- cubic MgZnGa$_4$O$_8$ [#216]: MACE-MPA-0 (machine-learned potential) min. optical phonon freq. at Γ (imag. as negative) 121.2 1/cm
- monoclinic ZrSi$_2$N$_4$ [#6]: GFN1-xTB (tight binding) reciprocal of the direction-averaged inverse hole effective mass 1.857 mₑ
- tiemannite (mercury selenide), +2.4% biaxial strain in the (001) plane: LDA strain energy per atom 3.546 meV/atom, mean in-plane stress σ$_∥$ (positive = tensile) 0.864 GPa
- hexagonal HfN (hafnium nitride) [#194], -0.5% biaxial strain in the (0001) plane: PW91 (remark: doubtful: it includes the strain energy of another functional's geometry) strain energy per atom 5.387 meV/atom
- orthorhombic EuRe$_2$BSi [#63]: PBE+U magnetic moment 1.39 μ_B/atom
- trigonal Li$_2$SnF$_6$ (lithium hexafluorostannate) [#162]: PBE (remark: without LO-TO splitting) highest Γ-point phonon frequency 532 1/cm
- trigonal AlNO$_4$ [#152]: r²SCAN electron effective mass 0.57 mₑ
- YH3O3 [P63]: MACE-MPA-0 (machine-learned potential) (remark: doubtful) mean atomic volume 8.8 A^3/atom; vs expt.: YH3O3 (P63/m): volume = 8.59 Å³/atom (diffraction)
- tetragonal Ba$_2$TiSnO$_6$ [#99], +1.5% uniaxial strain along [110]: PET-MAD-S 1.6+D3(BJ) (machine-learned potential) strain energy per atom 2.310 meV/atom, axial stress under uniaxial loading (tensile positive) 3.601 GPa
- orthorhombic Hf$_3$Ni$_2$Si$_3$ [#63], +2% biaxial strain in the (001) plane: PBE longest Si bond length in the first coordination shell 3.001 Å, strain along the (001) plane normal -1.291 %
- Zr4C3N [R-3m]: PBEsol volumetric mass density 6.868 g/cm³, average nearest-neighbour interatomic distance 2.301 Å, lattice parameter a 3.288 Å, lattice constant c 32.14 Å, average Zr-site bond length (6 nearest neighbors) 2.324 Å
- fluorite-type CoSi2 [Fm-3m]: PET-OMat-S (machine-learned potential) (remark: without LO-TO splitting) highest Γ-point phonon frequency 342 1/cm
- CsRbSn2Cl6 [P4/mmm], at 3 GPa: PBEsol mean atomic volume 30.2 A^3/atom
- rhombohedral ZrSn$_3$S$_8$ [#166], -3% uniaxial strain along [0001]: RPBE reciprocal of the direction-averaged inverse hole effective mass 0.428 mₑ, strain energy per atom 4.933 meV/atom, axial stress under uniaxial loading (tensile positive) -2.051 GPa
- tetragonal Y$_2$GaN$_3$ [#139]: GW (G0W0@PBE) computed E$_g$ (direct) 1.259 eV
- cubic diamond (carbon), -2% uniaxial strain along [001]: MACE-MPA-0 (machine-learned potential) min. optical phonon freq. at Γ (imag. as negative) 1169 1/cm
- orthorhombic K$_2$SnO$_3$ (potassium stannate) [#62], +4.5% biaxial strain in the (100) plane: PBE0@PBE computed E$_g$ (direct) 4.548 eV
- tetragonal AuIn$_2$Sn$_2$ [#139]: PBEsol ΔE$_f$ -0.05 eV/atom
- Fe [I4/mmm], -3.6% biaxial strain in the (110) plane: PBE DOS within ~0.4 eV of E$_F$ 1.334 states/eV per atom, highest Γ-point phonon frequency of the simulation cell 281.2 1/cm, highest spin moment of any atom 1.373 μ_B, strain energy per atom 22.16 meV/atom, mean in-plane stress σ$_∥$ (positive = tensile) -10.32 GPa; vs expt.: unstrained Fe (γ (fcc)): ordered moment = 0.7 μB (for Fe, precipitates in fcc copper, 1.5-4.6 K, neutron diffraction)
- orthorhombic Ti$_2$S$_3$O [#38]: PBEsol mean atomic volume 16.2 A^3/atom
- hexagonal CaFCl [#194], -0.75% uniaxial strain along [1-100]: PBE+D3 computed VBM–CBM gap 5.55 eV
- MgCd2P2 [P-3m1], at 6 GPa: PBEsol computed VBM–CBM gap 0.32 eV
- orthorhombic GaAlN$_2$ [#26]: PBE (remark: without LO-TO splitting) highest Γ-point phonon frequency 698 1/cm
- trigonal Ba$_3$SnI$_8$ [#156]: r²SCAN (remark: doubtful: it includes the strain energy of another functional's geometry) ΔE$_f$ -1.78 eV/atom
- SnSiGe2 [P3m1]: rSCAN (remark: doubtful: it includes the strain energy of another functional's geometry) ΔE$_f$ 0.10 eV/atom
- monoclinic GeSi$_2$N$_4$ [#11]: PBE0@PBE computed E$_g$ (direct) 5.899 eV
- cubic Ca$_3$GeP [#221]: PBEsol ΔE$_f$ -0.58 eV/atom
- orthorhombic HfSn$_2$SiO$_8$ [#47], -2% biaxial strain in the (001) plane: PBEsol electron effective mass 0.32 mₑ
- ZnGeN2 [P3m1], on the lattice of ZnSiN2: HSEsol computed E$_g$ (direct) 1.055 eV; vs expt.: unstrained ZnGeN2 (Pna21): band gap = 3.4 eV (photoluminescence)
- orthorhombic Hf$_2$GeSiO$_8$ [#35]: MACE-MPA-0 (machine-learned potential) mean atomic volume 10.6 A^3/atom
- hexagonal Y$_2$ScAlO$_6$ [#187], at 1.5 GPa: PBE computed E$_g$ (direct) 3.113 eV
- VSSe, freestanding sheet, +0.5% biaxial strain in its plane: LDA magnetic moment 0.00 μ_B/atom